First-principles data

r2SCAN+U run on gallium ferrite (FeGaO3) (R-3, no. 148) finished: theoretical direct gap E_g^dir = 2.46 eV; vs measured: FeGaO3 (rhombohedral, R3c): band gap = 2.26 eV (film, nanostructure, UV-vis absorption)
HSE06 run on Sc6WO12 (R-3) finished: theoretical direct gap E_g^dir = 4.83 eV
HSE06 run on Nd2Pt2O7 (Fd-3m, no. 227) (remark: 4f levels left out) finished: theoretical direct gap E_g^dir = 3.14 eV
r2SCANh run on La3SbO3 (C2/m, no. 12) finished: theoretical direct gap E_g^dir = 1.57 eV, theoretical band gap in the presence of spin-orbit coupling = 1.41 eV, D_calc = 6.28 g cm⁻³, ΔE vs. competing phases = -12 meV/atom
HSE06 run on Sr3Al2As4 (C2/c, no. 15) finished: theoretical direct gap E_g^dir = 1.80 eV
HSE06 run on Pb2MgUO6 (P21/c, no. 14) finished: theoretical direct gap E_g^dir = 2.81 eV
HSE06 run on tristrontium tungstate (Sr3WO6) (P21/c, no. 14) finished: theoretical direct gap E_g^dir = 4.74 eV, theoretical band gap in the presence of spin-orbit coupling = 4.50 eV
r2SCANh run on KInO2 (R-3m) finished: theoretical direct gap E_g^dir = 3.81 eV, theoretical band gap in the presence of spin-orbit coupling = 3.67 eV, D_calc = 5.38 g cm⁻³, ΔE vs. competing phases = -117 meV/atom